DFT results

CeYCu4In2 (P4/mmm, No. 123) by MACE-MPA-0 (machine-learned potential) -> bulk modulus K 86 GPa
cesium tellurate (Cs2TeO4) (I4/mmm, No. 139) by SevenNet-0 (machine-learned potential) (remark: doubtful: it relaxed to a cell whose proportions differ from the given one's by over 8%) -> cell volume per atom 21 Å^3/atom
Ti3Pt2NiSi3 (P3m1, No. 156), +1% strain applied along the [11-20] axis by DFT (PBEsol) -> calculated minimum direct energy gap 1.264 eV
lithium metaplumbate (Li2PbO3) (Cmc2_1, No. 36) by DFT (PBEsol) -> direction-averaged hole mass m_h (harmonic mean) 1.770 m0, G_VRH 22.32 GPa, E_VRH 59.27 GPa, Poisson's ratio (Hill) 0.328, v_L (polycrystal) 3.822 km s⁻¹
HgMoO4 (P2/c) by SevenNet-l3i5 (machine-learned potential) -> lowest zone-center optical phonon frequency (negative if imaginary) 49.32 1/cm
YAlO3 (Pnma), +1% biaxial strain in the (001) plane by hybrid DFT (HSE06) -> calculated E_g 7.5 eV
BaSnS3 (Cmcm, No. 63) by r²SCAN+SOC -> cell volume per atom 25 Å^3/atom
CaIr2In2 (P2_1/m, No. 11) by DFT (r2SCAN) -> DOS near E_F (about ±0.2 eV) 0.479 states/eV per atom, E − E(Fmmm) 51.90 meV atom⁻¹
MgPb3Se2Te2 (Cmm2, No. 35) by TASK (remark: doubtful) -> refractive index at 193 nm 1.010
Rb2CdGeSe4 (I-4, No. 82) by GW (G0W0@r²SCAN) -> calculated minimum direct energy gap 3.013 eV
palladium monosilicide (PdSi) (C2/m, No. 12) by optB88-vdW -> DOS near E_F (about ±0.2 eV) 0.279 states/eV per atom
La4BiSbS4 (P4/mmm, No. 123) by hybrid DFT (HSE06) -> DOS near E_F (about ±0.2 eV) 0.483 states/eV per atom
CsNpCuS3 (Cmcm), +2% uniaxial strain along [010] by DFT (PBEsol) -> a-axis lattice constant 3.909 angstrom, lattice constant b 15.41 angstrom, lattice constant c 10.05 angstrom, density ρ 5.811 g/cm^3, mean nearest-neighbour (NN) spacing 2.552 angstrom, minimum distance from S to its nearest neighbors 2.274 angstrom [measured: CsNpCuS3 (Cmcm): a = 3.964, b = 15.162, c = 10.203 Å (single crystal, 100 K, single-crystal X-ray diffraction, on the paper's own axes)]
CsNbN2 (Fd-3m, No. 227) by DFT (LDA) -> calculated E_g 1.6 eV
RhAsS (Pmn2_1, No. 31) by hybrid DFT (HSE06) -> calculated minimum direct energy gap 1.829 eV, median optical excitation energy 4.071 eV
GaAl4P4Bi (R3m, No. 160) by hybrid DFT (HSE06) -> calculated E_g 0.0 eV
LaMnSiN (P4/nmm, No. 129), -2.4% strain applied along the [001] axis by DFT (r2SCAN) -> magnetization M 0.5 μB per atom
CuAg3Zn2Si2S8 (P1, No. 1), uniaxially strained by +2% along [010], zero transverse strain by DFT (r2SCAN) -> electron effective mass m* 0.23 m0
SrCd4Ge3 (P4/mmm, No. 123) by SevenNet-0 (machine-learned potential) (remark: without LO-TO splitting) -> maximum zone-center phonon frequency (no LO-TO splitting) 208 1/cm
Au3GeS4 (Pmn2_1, No. 31) by DFT (r2SCAN) -> DOS near E_F (about ±0.4 eV) 0.467 states/eV per atom
CaS2C2O6F6 (R-3), +2.4% biaxial strain in the (0001) plane by rev-vdW-DF2 -> calculated E_g 6.4 eV
IrCo3 (Pm-3m, No. 221), lattice fixed to that of IrPd3 by DFT (LDA) -> average Fermi velocity 2.487 10⁵ m/s, spin polarisation in the vicinity of the Fermi level -57.62 %, maximum spin magnetic moment on a single atom 1.838 μ_B
PuIn3 (Pm-3m, No. 221) by hybrid DFT (HSE06) (remark: not the ground state; doubtful) -> bulk modulus K 47 GPa
Ca2AlTaO6 (Fm-3m, No. 225) by DFT (PBEsol) -> bulk modulus K 189 GPa
Nb2MoO8 (Cmm2, No. 35), biaxial ε_∥ = +3%, (001) plane by DFT (PBEsol) -> cell volume per atom 15 Å^3/atom
CaLaSe2 (P4/mmm, No. 123) by DFT (PBEsol) -> elastic stiffness coefficient c13 17.62 GPa, elastic stiffness coefficient c33 159.7 GPa, elastic stiffness coefficient c44 22.31 GPa, Poisson's ratio (Hill) 0.266, v_L (polycrystal) 4.643 km s⁻¹, transverse elastic wave velocity in the polycrystal 2.622 km s⁻¹
BaSr3Au4Si4 (C2/m, No. 12) by DFT (LDA) -> DOS near E_F (about ±0.4 eV) 0.656 states/eV per atom
YRh2B2C (I4/mmm, No. 139), under 20 GPa pressure by DFT (PBEsol) (remark: without LO-TO splitting) -> maximum zone-center phonon frequency (no LO-TO splitting) 1421 1/cm
Cd2Hg4Se3S3 (P1, No. 1) by M06-SX -> calculated E_g 0.8 eV
Sc3RhCu2Al3 (P-62m, No. 189) by PBEsol+DMFT -> largest persistent d-electron local moment in the paramagnet 0.035 μ_B, largest instantaneous d-shell magnetic moment 1.098 μ_B, QP mass enhancement 1.007
MoGeO4 (I4_1md, No. 109) by DFT (r2SCAN) -> DOS near E_F (about ±0.4 eV) 0.150 states/eV per atom, spin polarisation in the vicinity of the Fermi level 95.11 %, maximum spin magnetic moment on a single atom 1.770 μ_B
Cs2Hg2Br2I3Cl (Pm), +0.8% uniaxial strain along [001] by SOGGA (remark: doubtful: the result may have an error that comes from the set-up or the analysis) -> electron effective mass m* 0.50 m0